trigonal TiS$_2$O$_6$ (space group No. 164); r²SCAN+D3(BJ); hole conductivity effective mass (directional harmonic mean): 1.358 mₑ; optical transition energy (median): 5.185 eV
orthorhombic Hf$_6$Co$_4$Cu$_5$Au (space group No. 38), pressure: 12 GPa; r2SCAN; length of lattice vector a: 6.222 Å; unit cell dimension b: 11.41 Å; c: 6.519 Å; density: 13.07 g cm⁻³; average nearest-neighbor distance ⟨d$_{NN}$⟩: 2.507 Å; shortest Cu nearest-neighbour distance: 2.503 Å
tetragonal HfZrIr$_2$Co$_2$Pb$_2$ (space group No. 115); MACE-MPA-0 (machine-learned potential); enthalpy of formation: -0.17 eV/atom
triclinic RuIrNi$_3$Al$_5$ (space group No. 2), ordering with P$\bar{1}$ symmetry, 67% of pairs unlike; PET-OMat-S (machine-learned potential); mean atomic volume: 13.8 Å^3/atom
orthorhombic PuRuB$_4$ (space group No. 65), +1% uniaxial deformation along [010]; PET-OMat-S (machine-learned potential) (remark: not the ground state); mean atomic volume: 10.3 Å^3/atom
triclinic C$_9$H$_7$As$_3$ (space group No. 2), pressure: 1 GPa; rVV10; lowest zone-center optical phonon frequency (negative if imaginary): 29.60 cm^-1
CuNCO (space group P21/m), +1.5% biaxial strain in the (001) plane, other dimensions held; evGW@r²SCAN; theoretical band gap: 5.67 eV
rhombohedral Pb$_2$Hf$_7$O$_{16}$ (space group No. 148), under +5.4% shear between [1$\bar{1}$00] and [0001]; PBEsol (remark: doubtful); hole conductivity effective mass (directional harmonic mean): 1.030 mₑ
monoclinic BaCu$_2$InSe$_3$S (space group No. 8), -1.5% uniaxial deformation along [010]; r2SCAN; length of lattice vector a: 8.597 Å; unit cell dimension b: 9.480 Å; c: 6.444 Å; density: 5.476 g cm⁻³; average nearest-neighbor distance ⟨d$_{NN}$⟩: 2.542 Å; shortest Ba nearest-neighbour distance: 3.179 Å
tetragonal Al$_4$NbC$_5$ (space group No. 87); r²SCAN+SOC; density of states within about 0.2 eV of the Fermi energy: 0.498 states/eV per atom
gamma-PbGe$_4$O$_9$, +1.2% uniaxial deformation along [100]; r2SCAN; mean atomic volume: 12.9 Å^3/atom [experiment: unstrained PbGe4O9 (C2): volume = 12.59 Å³/atom (diffraction)]
monoclinic C$_2$N$_2$O$_6$S$_2$ (space group No. 15); rVV10; mean atomic volume: 12.9 Å^3/atom
CuIn5S4Se4 (space group P-42m); OFR2; mean atomic volume: 25.6 Å^3/atom
tetragonal Al$_3$N$_2$As (space group No. 119), biaxially strained by +0.75% in the (001) plane; PBEsol; lowest zone-center optical phonon frequency (negative if imaginary): 132.4 cm^-1
Hg3ZnSe4 (space group Amm2); Stillinger-Weber (force field); mean atomic volume: 26.7 Å^3/atom
rhombohedral In$_2$O (space group No. 166); rev-vdW-DF2 (remark: doubtful: it relaxed to a cell whose proportions differ from the given one's by over 8%); enthalpy of formation: -0.77 eV/atom
orthorhombic ordered MnSe$_{0.5}$Te$_{0.5}$ (space group No. 59); WC (remark: not the ground state; doubtful: it includes the strain energy of another functional's geometry); enthalpy of formation: 0.00 eV/atom
Ni5Mn2Sb (space group I4/mmm); PBEsol; polycrystalline transverse sound velocity: 3.109 km/s; θ$_D$ from the mean sound velocity: 454.2 K
BaCrF6 (space group Fm-3m); PBEsol; enthalpy of formation: -3.04 eV/atom
TaRhCoCu (space group F-43m); r2SCAN; mean atomic volume: 13.2 Å^3/atom
cubic Mg$_6$Si$_2$NF (space group No. 225), biaxially strained by +0.8% in the (111) plane; B3LYP; strain energy: 0.850 meV atom⁻¹; average in-plane normal stress (+ tensile, − compressive): 1.154 GPa
orthorhombic Sc$_2$S$_3$ (space group No. 70); PBEsol; optical transition energy (median): 4.060 eV
cubic WAg$_{12}$ (space group No. 204); LDA; density of states within about 0.4 eV of the Fermi energy: 0.546 states/eV per atom
B2 NiTi (space group Pm-3m); PBEsol; length of lattice vector a: 2.970 Å; density: 6.757 g cm⁻³; average nearest-neighbor distance ⟨d$_{NN}$⟩: 2.572 Å [experiment: a = 3.01 Å (CsCl type), density = 6.45 g/cm³ (austenite, typical value for wire)]
rhombohedral Sn$_3$CuPd$_2$ (space group No. 167); r2SCAN; mean atomic volume: 19.7 Å^3/atom
monoclinic Hf$_2$MoSnTe$_6$S$_2$ (space group No. 10); HSE06; density of states within about 0.4 eV of the Fermi energy: 0.226 states/eV per atom; spin polarisation near the Fermi level: 19.75 %; maximum local spin moment: 2.277 μ_B
tetragonal Hf$_2$Ir$_2$Co$_2$InZn (space group No. 115); r2SCAN; mean atomic volume: 15.7 Å^3/atom
ZrGa2-type TiAl$_2$, pressure: 4.5 GPa; LDA; density of states within about 0.2 eV of the Fermi energy: 0.434 states/eV per atom
hexagonal Co$_6$HfGe$_4$ (space group No. 187); r2SCAN; density of states within about 0.4 eV of the Fermi energy: 0.703 states/eV per atom; polycrystalline shear modulus in the Voigt-Reuss-Hill approximation: 89.25 GPa; aggregate Young's modulus Y (VRH): 233.9 GPa; stiffness matrix element C11: 309.7 GPa; stiffness matrix element C12: 143.9 GPa; stiffness matrix element C13: 158.8 GPa
monoclinic NbNO$_2$F$_6$ (space group No. 12); HSE06+D3(BJ); theoretical smallest valence-to-conduction band gap at the same k-point: 5.997 eV
Fe4Co6NiPd5 (space group P-1); BEEF-vdW; density of states within about 0.4 eV of the Fermi energy: 1.051 states/eV per atom; spin polarisation near the Fermi level: -69.48 %; maximum local spin moment: 2.688 μ_B
trigonal ordered Sr$_{0.25}$Ca$_{0.75}$Au (space group No. 156); r2SCAN; enthalpy of formation: -0.60 eV/atom